{"compound": "tantalum vanadium carbide (Ta4VC5)", "space_group": "R-3m", "system": "+2% biaxial strain in the (0001) plane, other dimensions held", "method": "PBE", "density of states within about 0.2 eV of the Fermi level [states/eV per atom]": 0.415, "energy relative to the unstrained cell [meV/atom]": 18.89, "mean in-plane stress, positive in tension [GPa]": 13.38}
{"compound": "cadmium aluminum gallium sulfide (CdAlGaS4)", "space_group": "I-4", "system": "-2% biaxial strain in the (110) plane", "method": "PBEsol", "mean electron mass [electron masses]": 0.24}
{"compound": "lanthanum lutetium aluminum oxide (La2LuAlO6)", "space_group": "C2/m", "method": "MACE-MPA-0+D3(BJ) (machine-learned potential)", "lowest optical phonon at the zone centre (negative if imaginary) [cm⁻¹]": 86.15}
{"compound": "Ti2NbSi2Ge", "space_group": "P2/m", "system": "+1.5% biaxial strain in the (001) plane", "method": "PET-MAD-S 1.6 (machine-learned potential)", "volume [Å³ per atom]": 15.7}
{"compound": "strontium hafnium niobium oxide (Sr2HfNbO6)", "space_group": "P4/mmm", "method": "SevenNet-l3i5 (machine-learned potential)", "remark": "without LO-TO splitting", "top optical phonon [cm⁻¹]": 703}
{"compound": "MoV2TaCN3", "space_group": "P3m1", "method": "PBEsol", "density of states at the Fermi level [states/eV per atom]": 0.263}
{"compound": "ordered SrHf0.5Ti0.5O3", "space_group": "Amm2", "system": "+3% biaxial strain in the (001) plane, other dimensions held", "method": "PBEsol", "remark": "doubtful", "hole mass (harmonic mean over directions) [m_e]": 1.669}
{"compound": "ordered In0.5Sc0.25Al0.25N", "space_group": "R3m", "system": "+1% biaxial strain in the (0001) plane", "method": "PBEsol", "strain normal to the (0001) plane [%]": -0.485}
{"compound": "wolframite WNiO4", "method": "PBE+U", "largest spin moment on one atom [μB]": 1.800, "experimental value": "ordered moment = 2.25 μB (for Ni, by neutron diffraction, on a single crystal)"}
{"compound": "K2NaCl3", "space_group": "I4/mmm", "system": "-1% biaxial strain in the (001) plane", "method": "PBE+D3(BJ)", "mean electron mass [electron masses]": 0.44}
{"compound": "ordered CoSi0.25Ge0.75", "space_group": "Pm", "method": "rSCAN", "calculated band gap [eV]": 0.00}
{"compound": "barium magnesium iridium oxide (BaMgIrO4)", "space_group": "I4mm", "method": "MACE-MPA-0 (machine-learned potential)", "lowest optical phonon at the zone centre (negative if imaginary) [cm⁻¹]": -176.3}
{"compound": "SbSeI", "space_group": "Pnma", "system": "+1% uniaxial strain along [100]", "method": "PBE0@PBE", "calculated smallest direct gap [eV]": 2.631}
{"compound": "rutile MoO2", "space_group": "P42/mnm", "method": "PBEsol", "energy of formation [eV per atom]": -1.84, "experimental value": "formation enthalpy = -130 kcal/mol (tetragonal, TiO2 type, 298 K)"}
{"compound": "1T-TiSe2", "system": "at 4 GPa", "method": "PBE+D3(BJ)", "lowest optical phonon at the zone centre (negative if imaginary) [cm⁻¹]": 147.3}
{"compound": "intermetallic TiCo2Ta", "space_group": "P4/mmm", "system": "+3.6% shear strain between [001] and [110]", "method": "PBE", "density of states within about 0.4 eV of the Fermi level [states/eV per atom]": 0.870, "largest spin moment on one atom [μB]": 0.966}